With PBE+D3(BJ), we obtain for a two-dimensional crystal of ScNbSe₄ (space group P2/m) (2 monolayers) a mean nearest-neighbour (NN) spacing of 2.594 Å, a vertical distance between the top and bottom atoms of 9.185 Å and a mean interlayer distance of 5.978 Å.
With GGA-PBEsol, we obtain for a thin film exposing the (110) face of LiAg (≈11 Å thick, Li → Mn substitution at the outermost Li sites) a density of electronic states g(E) within roughly 0.2 eV on either side of the Fermi level of 0.491 states/eV per atom, a spin polarization near the Fermi level of -39.58 % and a max. atomic spin moment ms of 4.135 μB.
Calculations on Mg₂ZrO₄ (space group Imma) with GGA-PBEsol yield an a-axis length of 6.047 Å, a b-axis length of 6.306 Å and a c-axis lattice parameter of 8.653 Å.
With optB88-vdW, we obtain for Ti at the vanadium position in Sc₂VN₃ (space group P3̄m1) (substituted fraction x = 1/4) (remark: doubtful: it includes the strain energy of another functional's geometry) a substitutional energy of -1.50 eV.
With SevenNet-l3i5 (machine-learned potential), we obtain for SiO₂ (space group C222₁) an E_f of -2.80 eV per atom. When SiO2 (α) is measured, the formation enthalpy is -910.7 kJ/mol (single crystal, 298.15 K, calorimetry).
Calculations on the (110) facet of L21 MnNi₂Ge (film thickness 8.1 Å) with MACE-MPA-0 (machine-learned potential) yield a surface energy per unit area of 1.32 J m⁻².
With r²SCAN, we obtain for the (11-20) surface of InAlSb2 (space group P3m1) (4.5 Å film) a conduction band minimum below the vacuum level of 3.70 eV.
With GGA-PBE, we obtain for GaAlAsBi (space group R3m) a wavenumber of the lowest-lying optical phonon at the Brillouin zone centre (negative if imaginary) of 43.18 cm^-1.
With PBEsol+D3(BJ), we obtain for Ge₂SnN₄ (space group Pm) (remark: doubtful) a hole effective mass (harmonic mean over directions) of 3.852 m₀.
Calculations on the (110) facet of antifluorite K₂O (film thickness 4.5 Å) with r2SCAN+D3(BJ)-ATM yield a surface energy per unit area of 0.41 J m⁻².
With optB88-vdW, we obtain for Pb at the Bi position in BiTaS₄ (space group P6̄m2) (substituted fraction x = 1/4) (remark: doubtful: it includes the strain energy of another functional's geometry) a substitutional energy of 0.19 eV.
With vdW-DF-cx, we obtain for a two-dimensional crystal of ordered W₀.₅Mo₀.₅S₂ (space group C2/m) (2 monolayers) a theoretical band gap of 1.25 eV. Measurements on W0.5Mo0.5S2 (alloy, P63/mmc) find a band gap of 2.2 eV (1 layer, 300 K, scanning tunnelling spectroscopy).
With PET-OMat-S (machine-learned potential), we obtain for TaNb2CN2 (space group Immm) an E_f of -0.84 eV per atom.
Calculations on IrPd (space group P4/mmm) with GGA-PBE yield a compression modulus of 255 GPa.
With GGA-PBE, we obtain for the (0001) facet of LiIn₂ (space group P3̄m1) (film thickness 21.7 Å) a WF of 4.16 eV.
Calculations on the (112̄0) facet of CuPt-ordered GaP₀.₅As₀.₅ (film thickness 3.9 Å) with GGA-PBEsol yield a conduction band minimum below the vacuum level of 3.76 eV.